Simulation summary

| crystal | space group | system | theory | result | expt. |
|---|---|---|---|---|---|
| CaNiBN | P4/nmm | - | r2SCAN meta-GGA | bulk elastic modulus 139 GPa | - |
| La<sub>3</sub>PtI<sub>3</sub> | I4<sub>1</sub>32 | - | r²SCAN+rVV10 | calculated band-gap energy 0.00 eV | - |
| zinc blende indium phosphide | F-43m | Sn atom occupying a P lattice site (SnP) | r²SCAN+rVV10, against HSE06's band edges | depth of the donor charge transition level from the CBM 1.14 eV; acceptor ionization energy 0.68 eV; distance of the deepest charge transition level from the closer band edge 0.68 eV; peak emission energy E<sub>em</sub> of the defect 0.50 eV; classical carrier capture barrier ΔE<sub>b</sub> 0.27 eV | - |
| MgHgCd<sub>2</sub>S<sub>4</sub> | I-42m | neutral Cd vacancy defect (VCd) | r²SCAN+rVV10 | vacancy-induced change in total magnetic moment 0.00 Bohr magnetons | - |
| CaTa2O6 | Pm-3 | - | r2SCAN meta-GGA | E<sub>form</sub> -3.20 eV per atom | - |
| BVO | Pbcn | - | r²SCAN+rVV10 | crystallographic density D<sub>x</sub> 6.85 g cm⁻³; energy relative to competing phases 14 meV atom⁻¹; cohesive energy of the solid 5.31 eV per atom | density 6.57 g/cm³ (pucherite, calculated from X-ray cell) |
| RbLi2PS4 | I-42m | - | r2SCAN meta-GGA | ion-clamped dielectric constant (r²SCAN) 3.83 | - |
| AgIn3As2Te2 | P-4m2 | - | HSE06 hybrid DFT | calculated minimum direct band gap 0.36 eV; calculated fundamental gap including spin–orbit effects 0.19 eV | - |
| HfSiTe<sub>4</sub> | Cmc2<sub>1</sub> | - | r²SCAN, over all directions | effective mass of electrons 0.44 mₑ | - |
| yttrium oxyorthogermanate (110) | C2/c | - | r2SCAN meta-GGA | surface energy per unit area 1.10 J/m^2 | - |
| cadmium diphosphide | Pna2<sub>1</sub> | - | HSE06 hybrid DFT | calculated minimum direct band gap 2.46 eV | CdP2 (P43212): band gap 2.02 eV (single crystal, 293 K) |
| LaTiSbO<sub>6</sub> | P312 | - | HSE06 hybrid DFT | cell volume per atom 13.5 A^3/atom | - |
| Sc2Ti2O7 | C2/m | - | r²SCANh | calculated band-gap energy 5.16 eV | - |
| CrRh<sub>3</sub> | Pm-3m | - | r2SCAN meta-GGA | site magnetic moment (max.) 2.85 Bohr magnetons; μ_0M_s 0.00 T; modulus of the electron spin polarization P(E<sub>F</sub>) 0.00 %; energy advantage of parallel spin alignment over the best alternative arrangement -41 meV per magnetic atom | - |
| HoPd2Al3 | P6/mmm | - | r2SCAN meta-GGA | crystallographic density D<sub>x</sub> 7.35 g cm⁻³; energy relative to competing phases -29 meV atom⁻¹; N(E<sub>F</sub>) 0.37 per eV per atom | - |
| Cu<sub>8</sub>MnV<sub>7</sub>O<sub>32</sub> | Cm | - | r²SCAN+U+rVV10 | modulus of rigidity (G) 38 GPa; Young's modulus 101 GPa | - |